First-principles data

Crystal, Symmetry, Theory, Volume per atom [Å3/atom], experimental value
CsCl-type ruthenium aluminide, -, GGA-PBEsol, 13.2, volume = 13.39 Å³/atom (diffraction)
AuICl₂, C222₁, rev-vdW-DF2, 29.7, -